First-principles data

[MACE-MPA-0 (machine-learned potential)] CoAu₃ (space group Pm3̄m) (remark: not the ground state): mixing energy relative to Au and Co in the Fm3̄m structure = 226.6 meV/atom
[PBE] Ge3Si5 (space group C2/c), neutral Si vacancy (site 2 of 3), 32-atom cell: average displacement of first-nearest-neighbor atoms away from the defect site = -0.166 angstrom, maximum atomic displacement in the host lattice = 0.277 angstrom
[r²SCAN] InB₂PAs₂ (space group P3m1), point defect C_B (next to 4 As), 1-in-8 replacement: a-axis length = 3.625 angstrom, lattice parameter c = 9.139 angstrom, mean dopant–neighbour distance over the 4 closest atoms = 2.162 angstrom, change in average atomic volume = -0.092 %
[PBE] Mg2CdO3 (space group P-3m1), (10-10) surface, 8.1 Å film: mean nearest-neighbour (NN) spacing = 2.011 angstrom, vertical distance between the film's topmost and bottommost nuclei = 6.986 angstrom, shortest interatomic distance d_min = 1.902 angstrom
[PBEsol] ordered LiTa₀.₅Nb₀.₅O₃ (space group I4mm) (remark: doubtful): orientationally averaged effective hole mass (harmonic average) = 1.618 m_e
[HSE06@PBE] MoSeTe (space group P3̄m1), two-dimensional crystal, 1-layer slab (remark: doubtful): E_vac − E_VBM = 5.6 eV
[LDA] antifluorite magnesium stannide (space group Fm3̄m): average DOS within approximately ±0.4 eV of the Fermi level = 0.111 states/eV per atom
[PBE] ordered Sn₀.₂₅Si₀.₂₅Ge₀.₅ (space group R3m), point defect Va_Si (q = 0), 28-site supercell, all Δμ = 0 relative to the elemental phases (remark: doubtful: it includes the strain energy of another functional's geometry): ΔEf = 0.3 eV
[r²SCAN] ordered AlP₀.₇₅Sb₀.₂₅ (space group Amm2), point defect Sb_Al (q = 0) (next to 2 P and 2 Sb), 32-site supercell, all Δμ = 0 relative to the elemental phases (remark: doubtful): ΔEf = 3.1 eV
[PBEsol] wurtzite indium antimonide (space group P6₃mc): cell volume per atom = 35 Å3/atom [experiment: InSb (F-43m): volume = 34.12 Å³/atom (diffraction)]
[PBE] SrHfNi2Sb2 (space group R3m), neutral Sb-on-Hf antisite, 24-atom cell, from the pure elements (remark: doubtful: it includes the strain energy of another functional's geometry): ΔEf = 2.8 eV
[r²SCAN] GdRuPdSi₂(100) surface (space group I4̄m2), 6.1 Å thick film (remark: doubtful: it includes the strain energy of another functional's geometry): surface energy σ = 1.9 J m-2